Computed values

Calculations on ordered Sn0.5Ge0.5S0.5Te0.5 (Pm) with vdW-DF-C09 yield a directional harmonic mean hole mass ⟨1/m_h*⟩⁻¹ of 0.267 m0. With PET-MAD-S 1.6 (machine-learned potential), we obtain for Hf4AlC2Se (P-6m2) (-0.75% isotropic strain within the (0001) plane) an average volume per atom of 16 Å³ per atom. With PBEsol, we obtain for KGaSnS4 (I-4) (remark: without LO-TO splitting) an ω_max(Γ) of 367 cm⁻¹. Calculations on Ba2GaNbO6 (Fm-3m) with MACE-MPA-0+D3(BJ) (machine-learned potential) yield an arithmetic mean of the Voigt and Reuss shear moduli of 83.34 GPa, a VRH-averaged elastic modulus E of 211.3 GPa, a ν_VRH of 0.268, a polycrystalline P-wave velocity of 6.290 km/s, an aggregate shear-wave velocity V_S of 3.543 km/s and a Θ_D (elastic) of 494.8 K. Calculations on LiYCr2O6 (Pmn21) with r2SCAN yield a theoretical k-mesh bandgap (can be wider than the actual bandgap, values under 0.1 eV given as 0) of 0.13 eV. Measurements on LuPo (Fm-3m) find a volume of 29.20 Å³/atom (diffraction). With r2SCAN, we obtain for LuPo (Fm-3m) an average volume per atom of 30 Å³ per atom. With HSE06+D3, we obtain for C6Br6 (P21/c) a shortest center-to-vertex distance in the C coordination polyhedron of 1.397 Å and a maximum first-shell C–neighbour separation r_max of 1.398 Å. Calculations on Zn8SSe2Te5 (Pmm2) with AM05 yield an average electron effective mass of 0.10 m0. Calculations on CdPbSSe (R3m) with LDA yield an average volume per atom of 30 Å³ per atom. With HSE06, we obtain for MgBeCd4Se6 (P3m1) a theoretical minimum direct band gap of 1.836 eV. Calculations on FeSe4 (C2/m) (on the lattice of RuSe4) with r2SCAN yield an average distance from each atom to its closest neighbor of 2.392 Å and a mean distance d_avg of the 6 nearest atoms from the Fe site of 2.421 Å. Calculations on TiPt2S2Se4 (P3m1) (under 0.5 GPa) with r2SCAN+D3(BJ) yield a D(E) averaged from about 0.2 eV below to about 0.2 eV above E_F of 0.223 states/eV per atom. With r2SCAN, we obtain for B5PBi2Sb2 (Imm2) a theoretical E_g of 0.0 eV. Calculations on Hf5Cd4Al (P4/mmm) with HSE06 yield a ΔH_f of 0.0 eV/atom. With TASK, we obtain for C9H8ClNO3 (P-1) (under 1.5 GPa) a directional harmonic mean hole mass ⟨1/m_h*⟩⁻¹ of 3.763 m0. Calculations on W2Pd2AgAu (Imma) (at 4 GPa) with PBEsol yield a D(E) averaged from about 0.4 eV below to about 0.4 eV above E_F of 0.443 states/eV per atom. With rVV10, we obtain for C18F12 (C2/c) an average volume per atom of 12 Å³ per atom. Calculations on FeCo2Pd5 (Cmmm) with HISS yield a D(E) averaged from about 0.2 eV below to about 0.2 eV above E_F of 0.289 states/eV per atom, a spin polarisation near the Fermi level of -31.61 % and a maximum local spin moment of 3.575 μ_B. Calculations on Zr2Hf4TaMoGe4 (I4mm) with r2SCAN yield a lowest ω_opt(Γ) (< 0 if imaginary) of 38.66 cm⁻¹. With r2SCAN, we obtain for La2Ta2C3 (C2/m) a ΔH_f of -0.5 eV/atom. With SevenNet-0 (machine-learned potential), we obtain for CoFe7 (Fm-3m) a lowest ω_opt(Γ) (< 0 if imaginary) of 49.12 cm⁻¹. With PET-OMAD-S (machine-learned potential), we obtain for Pb2Zn3S5 (R3m) (at 4.5 GPa) an average volume per atom of 22 Å³ per atom. Calculations on Al7Sb5As2 (R3m) (under 3 GPa) with PBEsol yield an average volume per atom of 26 Å³ per atom. With HSE06, we obtain for Gd3Ga5O12 garnet a maximum local spin moment of 6.947 μ_B.